DFT results

BaMnNiSbAs [C2221]; PBEsol+DMFT; largest lasting moment of a d shell in the paramagnet 3.130 μB; largest instantaneous moment of a d shell 3.369 μB
monoclinic Li4SnSiS6 [Cm]; SevenNet-0+D3(BJ) (machine-learned potential); volume 20 Å³ per atom
wurtzite indium phosphide [P6_3mc], -0.8% strain applied along the [11-20] axis; HSE06; computed band gap 1.4 eV [expt.: InP (P63mc): band gap 1.42 eV (nanostructure, 300 K, photoluminescence)]
cubic Ba2GaTaO6 [Fm-3m]; r2SCAN; bulk modulus 173 GPa
orthorhombic IrCu2 [Immm]; r2SCAN+SOC; density of states within about 0.2 eV of the Fermi level 0.700 states/eV per atom; mean Fermi velocity 4.075 10⁵ m/s
PdPt5Fe2 [I4/mmm]; BEEF-vdW (remark: not the ground state); net moment 1.1 μB per atom
trigonal ordered In0.5Al0.5N [P3m1], -1.6% strain applied along the [1-100] axis; TASK; computed band gap 1.8 eV [expt.: In0.5Al0.5N (alloy, wurtzite, P63mc): optical gap 2.56 eV (film, sputtered on sapphire, degenerate n-type 10^20-10^21 cm-3, Burstein-Moss shifted)]
orthorhombic ordered MgS0.2Se0.8 [Immm], P = 8 GPa; mBJ; computed smallest direct gap 2.981 eV
rhombohedral LaCu2Al [R-3m]; r2SCAN; lowest optical phonon at the zone centre (negative if imaginary) 96.76 cm⁻¹
tetragonal MgAu2GeO4 [I-4], at the lattice parameters of MgAg2GeO4; TASK; computed band gap 0.0 eV
orthorhombic Sr2CuPdCl8 [Fmmm]; TM (remark: not the ground state); volume 25 Å³ per atom
monoclinic ordered SnS1.5Te0.5 [Pm]; optB88-vdW (remark: doubtful: it includes the strain energy of another functional's geometry); energy of formation -0.4 eV per atom
MnOsAl [P4/nmm], +2% uniaxial strain along [100]; optB88-vdW; density of states within about 0.2 eV of the Fermi level 0.891 states/eV per atom
In3AlAs4 [P-4m2]; r2SCAN; volume 27 Å³ per atom
Sc7AlN8 [I4/mmm]; r2SCAN; volume 11 Å³ per atom
orthorhombic La2Ni8SiGe [Immm]; PBEsol; computed band gap 0.0 eV
orthorhombic ordered Cd0.25Mg0.75S [Pmm2]; AM05; computed smallest direct gap 2.646 eV
tetragonal LaMg6Al2 [P4/mmm]; OFR2; volume 23 Å³ per atom
cubic Li3Ga [Fm-3m], (110) plane strained biaxially by -3.6%, remaining dimensions unchanged; HSEsol (remark: without LO-TO splitting); top optical phonon 442 cm⁻¹
rhombohedral Ba3P2Se8 [R-3m]; PBEsol (remark: doubtful: the gap is so narrow that the bands may be inverted); hole mass (harmonic mean over directions) 0.454 m_e
tetragonal Ba4PbTe5 [I4/mmm]; BLYP; computed smallest direct gap 1.495 eV
Zr2PtS4Se2 [P3m1]; HSE06+D3(BJ); bulk modulus 51 GPa
La2BiSb2 [Immm]; PBEsol; bulk modulus 60 GPa
monoclinic Co2SbAsTe2 [P2_1]; PBEsol; energy of formation -0.3 eV per atom